| Crystal | Symmetry | System | Functional | Remark | Result | observed |
|---|---|---|---|---|---|---|
| AlPdLi2 | F-43m | - | PET-OMat-S (machine-learned potential) | - | arithmetic mean of the Voigt and Reuss shear moduli 28.93 GPa; polycrystalline Young's modulus (Hill) 75.77 GPa; stiffness matrix element C11 86.21 GPa; stiffness matrix element C12 56.38 GPa; stiffness matrix element C44 44.98 GPa; polycrystalline Poisson's ratio ν (Hill average) 0.310 | - |
| SnGeO3 | Cmcm | - | MACE-MPA-0 (machine-learned potential) | - | arithmetic mean of the Voigt and Reuss shear moduli 21.86 GPa; polycrystalline Young's modulus (Hill) 55.67 GPa; polycrystalline Poisson's ratio ν (Hill average) 0.273; speed of sound (longitudinal, polycrystalline) 3.578 km s⁻¹; polycrystalline transverse sound velocity 1.998 km s⁻¹; elastic Debye temperature θD 271.5 K | - |
| AuPd2Nb | R-3m | constrained to the VPd2Au lattice | PET-MAD-S 1.6 (machine-learned potential) | - | arithmetic mean of the Voigt and Reuss shear moduli 26.34 GPa; polycrystalline Young's modulus (Hill) 75.47 GPa; stiffness matrix element C11 212.2 GPa; stiffness matrix element C12 170.5 GPa; stiffness matrix element C13 152.2 GPa; stiffness matrix element C33 332.5 GPa | - |
| CO2 | P4_2/mnm | - | MACE-MPA-0+D3(BJ) (machine-learned potential) | doubtful: it relaxed to a cell whose proportions differ from the given one's by over 8% | arithmetic mean of the Voigt and Reuss shear moduli 2.69 GPa; polycrystalline Young's modulus (Hill) 7.21 GPa; structural energy difference relative to the Pnma form -8.16 meV atom⁻¹; polycrystalline Poisson's ratio ν (Hill average) 0.342 | CO2 (Pa-3): Poisson's ratio 0.26 (80 K); CO2 (solid, Pa-3): Young's modulus 13.12 GPa (80 K) |
| AlNiPdHf | P6_3mc | - | SevenNet-0 (machine-learned potential) | - | arithmetic mean of the Voigt and Reuss shear moduli 39.31 GPa; polycrystalline Young's modulus (Hill) 108.7 GPa; structural energy difference relative to the P-3m1 form -3.09 meV atom⁻¹; polycrystalline Poisson's ratio ν (Hill average) 0.383; speed of sound (longitudinal, polycrystalline) 4.612 km s⁻¹; polycrystalline transverse sound velocity 2.011 km s⁻¹ | - |
| Al2MgSiO6 | R3 | - | SevenNet-l3i5 (machine-learned potential) | - | arithmetic mean of the Voigt and Reuss shear moduli 128.4 GPa; polycrystalline Young's modulus (Hill) 320.9 GPa; stiffness matrix element C11 408.4 GPa; stiffness matrix element C12 149.1 GPa; stiffness matrix element C13 99.72 GPa; stiffness matrix element C33 411.4 GPa | - |
| Al4CuTa5 | P4/mmm | - | SevenNet-l3i5 (machine-learned potential) | - | arithmetic mean of the Voigt and Reuss shear moduli 35.04 GPa; polycrystalline Young's modulus (Hill) 98.24 GPa; stiffness matrix element C11 209.8 GPa; stiffness matrix element C12 149.4 GPa; stiffness matrix element C13 140.6 GPa; stiffness matrix element C33 221.2 GPa | - |
| Cd3MgSTe3 | P3m1 | - | PET-OMat-S (machine-learned potential) | - | arithmetic mean of the Voigt and Reuss shear moduli 13.36 GPa; polycrystalline Young's modulus (Hill) 35.74 GPa; stiffness matrix element C11 54.78 GPa; stiffness matrix element C12 29.29 GPa; stiffness matrix element C13 24.57 GPa; stiffness matrix element C33 62.96 GPa | - |
| In2ZnGeN4 | I-42m | - | vdW-DF2 | - | arithmetic mean of the Voigt and Reuss shear moduli 63.23 GPa; polycrystalline Young's modulus (Hill) 160.2 GPa; stiffness matrix element C11 166.5 GPa; stiffness matrix element C12 84.99 GPa; stiffness matrix element C13 90.44 GPa; stiffness matrix element C33 167.5 GPa | - |
| Pt4Co | I4/mmm | - | MACE-MPA-0 (machine-learned potential) | - | arithmetic mean of the Voigt and Reuss shear moduli 78.37 GPa; polycrystalline Young's modulus (Hill) 213.5 GPa; stiffness matrix element C11 411.9 GPa; stiffness matrix element C12 156.6 GPa; stiffness matrix element C13 215.0 GPa; stiffness matrix element C33 323.6 GPa | - |
| Cu2PdCo5 | R3m | - | SevenNet-l3i5 (machine-learned potential) | - | arithmetic mean of the Voigt and Reuss shear moduli 63.08 GPa; polycrystalline Young's modulus (Hill) 170.5 GPa; stiffness matrix element C11 319.1 GPa; stiffness matrix element C12 161.5 GPa; stiffness matrix element C13 113.4 GPa; stiffness matrix element C33 315.3 GPa | - |
| HgSrBaGe | F-43m | constrained to the BaSrHgSn lattice | DFT (PBEsol) | - | arithmetic mean of the Voigt and Reuss shear moduli 16.34 GPa; polycrystalline Young's modulus (Hill) 39.79 GPa; stiffness matrix element C11 48.01 GPa; stiffness matrix element C12 11.24 GPa; stiffness matrix element C44 15.10 GPa; polycrystalline Poisson's ratio ν (Hill average) 0.218 | - |
| KNaAl2Ge2 | P4mm | - | optB86b-vdW | - | arithmetic mean of the Voigt and Reuss shear moduli 10.26 GPa; polycrystalline Young's modulus (Hill) 27.53 GPa; stiffness matrix element C11 50.94 GPa; stiffness matrix element C12 46.11 GPa; stiffness matrix element C13 15.50 GPa; stiffness matrix element C33 30.94 GPa | - |
| Ta3HfBe8 | Fmmm | - | PET-OMat-S (machine-learned potential) | - | arithmetic mean of the Voigt and Reuss shear moduli 139.7 GPa; polycrystalline Young's modulus (Hill) 321.9 GPa; polycrystalline Poisson's ratio ν (Hill average) 0.152; speed of sound (longitudinal, polycrystalline) 6.058 km s⁻¹; polycrystalline transverse sound velocity 3.881 km s⁻¹; elastic Debye temperature θD 557.0 K | - |
| Ni | Fm-3m | - | CHGNet 0.3.0 (machine-learned potential) | - | arithmetic mean of the Voigt and Reuss shear moduli 68.72 GPa; polycrystalline Young's modulus (Hill) 186.4 GPa; stiffness matrix element C11 268.6 GPa; stiffness matrix element C12 189.8 GPa; stiffness matrix element C44 99.70 GPa; polycrystalline Poisson's ratio ν (Hill average) 0.356 | shear modulus 77 GPa (annealed), Young's modulus 200 GPa (fcc, 298 K), C11 246.5 GPa (fcc), C12 150 GPa (10 MHz pulse-echo), C44 118.5 GPa (single crystal, magnetically saturated), Poisson's ratio 0.3 (fcc) |
| Tl4Sb3PS4 | Cm | - | PET-OMat-S (machine-learned potential) | - | arithmetic mean of the Voigt and Reuss shear moduli 4.70 GPa; polycrystalline Young's modulus (Hill) 12.94 GPa; polycrystalline Poisson's ratio ν (Hill average) 0.376; speed of sound (longitudinal, polycrystalline) 1.961 km s⁻¹; polycrystalline transverse sound velocity 0.875 km s⁻¹; elastic Debye temperature θD 94.35 K | - |